formula; symmetry; measured; theory; volume [A^3/atom]
LuFe₄Al₈; I4/mmm; volume = 14.77 Å³/atom (diffraction); DFT (PBE); 14.4
ZnBe2Te3; Imm2; -; r2SCAN+rVV10; 24.2